Computed values

Crystal & Space group & System & Functional & Electron affinity [eV] & experiment \\
\hline
orthorhombic germanium monosulfide & Pnma & 2D form, number of layers: 1 & revPBE & 3.16 & GeS (Pnma): electron affinity = 4.11 eV (photoemission ionisation energy minus band gap) \\